Computed values

At the GGA-PBE level, Co$_{4}$NaSb$_{12}$ [#204] shows a maximum atom-resolved spin moment of 0.000 Bohr magnetons.
At the PET-OMat-S (machine-learned potential) level, Al$_{3}$SnTiZr$_{3}$ [#6] shows an isotropic shear modulus μ (Hill approximation) of 50.00 GPa and a Hill Young's modulus E$_{H}$ of 128.8 GPa.
At the MACE-MPA-0 (machine-learned potential) level, Zn$_{2}$Cu$_{3}$O$_{5}$ [#166] (remark: without LO-TO splitting) shows a highest phonon wavenumber at q = 0 (without LO–TO splitting) of 425 cm-1.
According to r²SCAN, CuAl3 [P4/mmm] has a density of 4.105 g cm⁻³, a mean nearest-neighbour distance of 2.633 Å, a lattice parameter a of 2.767 Å, a cell parameter along the c axis of 7.633 Å and a smallest separation between any copper atom and another atom of 2.588 Å.
At the PBE+D3(BJ) level, ordered SnS$_{1.6}$Se$_{0.4}$ [#164] shows an average volume per atom of 23.1 Å³ per atom.
According to GGA-PBEsol, NiAs-type TiS (ε_[11$\bar{2}$0] = +3%, uniaxial) (remark: doubtful: the average over energy may be far from the value at the Fermi level itself, and can even change the other way) has a DOS near E$_{F}$ (about ±0.2 eV) of 0.563 states/eV per atom.
At the DFT-LDA level, La3MnBr3 [Pm-3m] (spins ferromagnetic) shows a DOS near E$_{F}$ (about ±0.4 eV) of 1.003 states/eV per atom, a spin polarization ratio near the Fermi energy of -12.62 % and a maximum atom-resolved spin moment of 2.073 Bohr magnetons.
According to MACE-MPA-0 (machine-learned potential), CoMnP [#189] (remark: without LO-TO splitting) has a highest phonon wavenumber at q = 0 (without LO–TO splitting) of 392 cm-1.
According to r2SCAN+D4, GaCa$_{3}$ [#225] has a DOS near E$_{F}$ (about ±0.2 eV) of 0.678 states/eV per atom and a mean carrier speed at the Fermi energy of 3.895 10⁵ m/s.
At the rev-vdW-DF2 level, Al$_{3}$Rh [#221] shows an elastic stiffness coefficient c$_{44}$ of 39.29 GPa, a Poisson's ratio (Voigt–Reuss–Hill average) of 0.357, a polycrystalline longitudinal elastic wave velocity v$_{l}$ of 6.056 km s⁻¹, a transverse wave speed c$_{T}$ in a polycrystalline solid of 2.858 km s⁻¹ and a Debye characteristic temperature from elastic data of 392.7 K.
At the GGA-PBEsol level, Co6PdNi [Pm] (-3% biaxial strain in the (001) plane) shows a maximum first-shell bond length around cobalt of 2.592 Å and a strain perpendicular to the (001) plane of 1.786 %.
According to PET-OMAD-S (machine-learned potential), layered perovskite Sr2MoO4 [I4/mmm] (-3% biaxial strain in the (001) plane) has an average volume per atom of 13.2 Å³ per atom.
At the PET-OMat-S (machine-learned potential) level, zinc blende GaN (remark: without LO-TO splitting) shows a highest phonon wavenumber at q = 0 (without LO–TO splitting) of 513 cm-1. As measured, it has a highest zone-centre phonon of 552 cm⁻¹.
At the HSE06@PBE level, w-BN (+2.4% uniaxial deformation along [1$\bar{1}$00], cell otherwise fixed) shows a calculated band gap of 6.61 eV. Experiment gives unstrained BN (hexagonal, P63/mmc) a band gap of 6.4 eV (approximate).
At the PET-OMAD-S (machine-learned potential) level, ordered AlP$_{0.875}$As$_{0.125}$ [#8] shows an incompressibility of 72 GPa.
At the GGA-PBEsol level, Bi$_{2}$Y [#64] shows a DOS near E$_{F}$ (about ±0.4 eV) of 0.402 states/eV per atom.
According to DFT-LDA, InAu$_{2}$ [#194] has a DOS near E$_{F}$ (about ±0.2 eV) of 0.269 states/eV per atom.
At the GGA-PBEsol level, 6H-SiC [P63mc] (started as P63mc (form 2)) (remark: doubtful: it includes the strain energy of another functional's geometry) shows a relative energy E$_{rel}$ (reference: R3m structure) of -0.23 meV atom⁻¹.
According to GGA-PBEsol, NbYO$_{4}$ [#4] (3 GPa) has a lattice parameter a of 5.123 Å, a unit-cell parameter b of 5.164 Å, a cell parameter along the c axis of 5.273 Å, a density of 5.905 g cm⁻³, a mean nearest-neighbour distance of 2.019 Å and a minimum first-shell distance around O of 1.943 Å. Experimentally, NbYO4 (β-fergusonite, C2/c) at ambient pressure has a density of 5.57 g/cm³ (calculated from cell).
According to GLLB-SC, Mo$_{3}$WS$_{6}$Se$_{2}$ [#6] (ε_[010] = +0.5%, uniaxial) (remark: doubtful) has an effective mass of electrons of 0.69 m_e.
According to GGA-PBEsol, AlIn$_{2}$P$_{2}$As [#8] (ε_[010] = +1%, uniaxial) (remark: doubtful) has an average high-frequency dielectric constant of 11.13 and a n$_{∞}$ (orientational average) of 3.336.
According to r²SCAN, LaAsO4 [I41/amd] has an average volume per atom of 15.0 Å³ per atom.
At the GW (G0W0 from PBE) level, hexagonal ZnTe [#186] shows a calculated band gap of 2.09 eV. When ZnTe (P63mc) is measured, the band gap is 2.3 eV (nanostructure, micro-photoluminescence of single nanowires at room temperature).
According to SevenNet-l3i5 (machine-learned potential), cubic perovskite SnCsF$_{3}$ has a lowest zone-centre optic mode frequency (negative when imaginary) of -142.4 cm-1.
At the PET-OMat-S (machine-learned potential) level, HfCrAgS$_{4}$ [#10] (ε_[100] = -0.8%, uniaxial) shows an energy difference ΔE with respect to the unstrained lattice of 0.389 meV atom⁻¹ and a σ$_{uniaxial}$ (tensile > 0) of -0.757 GPa.
According to DFT-LDA, CuPt-ordered Ga$_{0.5}$Al$_{0.5}$As [#160] (1.5 GPa) has an average volume per atom of 21.8 Å³ per atom.
According to PBE+D3(BJ), GaInSeTe [#187] has an isotropic shear modulus μ (Hill approximation) of 15.72 GPa, a Hill Young's modulus E$_{H}$ of 39.54 GPa, an elastic stiffness coefficient c$_{11}$ of 67.74 GPa, an elastic stiffness coefficient c$_{12}$ of 19.92 GPa and an elastic stiffness coefficient c$_{13}$ of 11.12 GPa.
According to GGA-PBEsol, BBiO$_{4}$ [#82] has a density of 5.708 g cm⁻³, a mean nearest-neighbour distance of 1.567 Å, a lattice parameter a of 4.952 Å, a cell parameter along the c axis of 6.734 Å and an average nearest-neighbor distance at the 4-coordinate Bi site of 2.043 Å.
According to GGA-PBE, Pb$_{3}$Si$_{3}$Sb$_{8}$ [#6] has a ΔE$_{f}$ of 0.22 eV per atom.
According to HSE06@PBE, ordered Mg$_{0.5}$Zn$_{0.5}$O [#160] (+1.6% equibiaxial strain in (0001), other strain components zero) has a calculated band gap of 3.36 eV. Measurements on Mg0.5Zn0.5O (alloy) find a band gap of 4.5 eV (film).
According to WC, TaN [#187] (constrained to the VN lattice) has a DOS near E$_{F}$ (about ±0.2 eV) of 0.085 states/eV per atom.
At the GGA-PBE level, a free-standing 2D crystal of SnVSe$_{4}$ (both in-plane lattice constants changed by +1.6%) (remark: doubtful) shows a magnetic moment of 0.13 μB/atom.